DFT results

With r2SCAN meta-GGA, we obtain for orthorhombic MnNiGe a largest atomic magnetic moment of 3.53 μB and a magnitude of the spin polarisation of the Fermi-level density of states of 3 %.
With r2SCAN meta-GGA, we obtain for Li2Y2Co15 [C2/m] a largest atomic magnetic moment of 2.00 μB, a magnetization of 1.17 T, a magnitude of the spin polarisation of the Fermi-level density of states of 59 % and an energy by which FM order is favored over the best competing order of 42 meV per magnetic atom.
Calculations on RbKCo2O4 [I-4] with r2SCAN meta-GGA yield a largest atomic magnetic moment of 2.54 μB, a magnetization of 0.00 T and an energy by which FM order is favored over the best competing order of -292 meV per magnetic atom.
Calculations on CeZn6Al3 [Cmmm] with r2SCAN meta-GGA yield a largest atomic magnetic moment of 0.94 μB and a magnitude of the spin polarisation of the Fermi-level density of states of 0.0 %.
Calculations on LaMnGa [P4/nmm] with r2SCAN meta-GGA yield a largest atomic magnetic moment of 3.96 μB, a magnetization of 0.00 T, a magnitude of the spin polarisation of the Fermi-level density of states of 0.0 % and an energy by which FM order is favored over the best competing order of -86.5 meV per magnetic atom.
Calculations on CaMn2PtO6 [Cmmm] with r2SCAN+U yield a largest atomic magnetic moment of 2.92 μB, a magnetization of 0.65 T, a magnitude of the spin polarisation of the Fermi-level density of states of 57 % and an energy by which FM order is favored over the best competing order of 12.1 meV per magnetic atom.
With r2SCAN+U, we obtain for HgFePt2O6 [Cmmm] a largest atomic magnetic moment of 3.59 μB, a magnetization of 0.00 T and an energy by which FM order is favored over the best competing order of -7 meV per magnetic atom.
Calculations on Sr2MnNbO6 [C2/m] with r2SCAN meta-GGA yield a largest atomic magnetic moment of 3.21 μB, a magnetization of 0.00 T and an energy by which FM order is favored over the best competing order of -16 meV per magnetic atom.
Calculations on LiNiO2 [C2/c] with r2SCAN+U yield a largest atomic magnetic moment of 1.01 μB, a magnetization of 0.00 T and an energy by which FM order is favored over the best competing order of -1.4 meV per magnetic atom.
Calculations on UWC2 [Pnma] with r2SCAN meta-GGA yield a largest atomic magnetic moment of 1.01 μB, a magnetization of 0.00 T, a magnitude of the spin polarisation of the Fermi-level density of states of 0.0 % and an energy by which FM order is favored over the best competing order of -7 meV per magnetic atom.
Calculations on RbMgMnSb2 [P4222] with r2SCAN meta-GGA yield a largest atomic magnetic moment of 4.12 μB, a magnetization of 0.29 T, a magnitude of the spin polarisation of the Fermi-level density of states of 100 % and an energy by which FM order is favored over the best competing order of 26 meV per magnetic atom.
Calculations on Ca2VO4 [I4/mmm] with r2SCAN meta-GGA (remark: the magnetic order is undecided) yield a largest atomic magnetic moment of 0.75 μB, a magnetization of 0.00 T, a magnitude of the spin polarisation of the Fermi-level density of states of 0.0 % and an energy by which FM order is favored over the best competing order of -1 meV per magnetic atom.
With r2SCAN+rVV10, we obtain for RaCrF6 [R-3m] (remark: the magnetic order is undecided) a largest atomic magnetic moment of 1.60 μB, a magnetization of 0.20 T and an energy by which FM order is favored over the best competing order of 1 meV per magnetic atom.
Calculations on V4NiP [P4/mcc] with r2SCAN meta-GGA yield a largest atomic magnetic moment of 0.39 μB, a magnetization of 0.30 T, a magnitude of the spin polarisation of the Fermi-level density of states of 20 % and an energy by which FM order is favored over the best competing order of 3 meV per magnetic atom.
Calculations on Ca2CrSbO6 [P21/m] with r2SCAN+U yield a largest atomic magnetic moment of 2.42 μB, a magnetization of 0.00 T and an energy by which FM order is favored over the best competing order of -15 meV per magnetic atom. Measurements on Ca2CrSbO6 (P21/c) find an ordered moment of 2.6 μB (for Cr, low-temperature neutron powder diffraction) and a saturation moment per atom of 0.236 μB (powder, 5 K, magnetometry).
Calculations on BiNiO(AsO4) [P-1] with r2SCAN+U yield a largest atomic magnetic moment of 1.71 μB, a magnetization of 0.00 T and an energy by which FM order is favored over the best competing order of -2 meV per magnetic atom.